Calculated properties

LiVPO4 (Pnma) | r2SCAN+U | maximum local moment m_max: 2.28 μB | saturation magnetization: 0.00 T | energy of the lowest non-ferromagnetic order relative to the ferromagnetic state: -4 meV per magnetic atom
NaCrSnS4 (Pm) | r²SCAN | maximum local moment m_max: 2.77 μB | saturation magnetization: 0.00 T | energy of the lowest non-ferromagnetic order relative to the ferromagnetic state: -20 meV per magnetic atom
HfMnB4 (P6/mmm) | r²SCAN | maximum local moment m_max: 2.91 μB | saturation magnetization: 0.00 T | magnitude of the spin polarization at the Fermi level: 0.0 % | energy of the lowest non-ferromagnetic order relative to the ferromagnetic state: -163 meV per magnetic atom
MgNiO2 (Fd-3m) | r2SCAN+U | maximum local moment m_max: 1.70 μB | saturation magnetization: 0.63 T | energy of the lowest non-ferromagnetic order relative to the ferromagnetic state: 1.2 meV per magnetic atom
La2Sb (I4/mmm) | r2SCAN+rVV10 (remark: the magnetic order is undecided) | maximum local moment m_max: 0.20 μB | saturation magnetization: 0.10 T | magnitude of the spin polarization at the Fermi level: 12 % | energy of the lowest non-ferromagnetic order relative to the ferromagnetic state: 3 meV per magnetic atom
TlCrO3 (R3c) | r2SCAN+U+rVV10 | maximum local moment m_max: 2.39 μB | saturation magnetization: 0.00 T | energy of the lowest non-ferromagnetic order relative to the ferromagnetic state: -28 meV per magnetic atom [experiment: TlCrO3 (Pnma): ordered moment 2.46 μB (for Cr, 1.5 K, neutron powder diffraction)]
TlCrSn2Se6 (P-31m) | r2SCAN+rVV10 | maximum local moment m_max: 2.87 μB | saturation magnetization: 0.00 T | energy of the lowest non-ferromagnetic order relative to the ferromagnetic state: -31 meV per magnetic atom
AgZrS2 (P63/mmc) | r²SCAN | maximum local moment m_max: 0.40 μB | saturation magnetization: 0.00 T | energy of the lowest non-ferromagnetic order relative to the ferromagnetic state: -14.9 meV per magnetic atom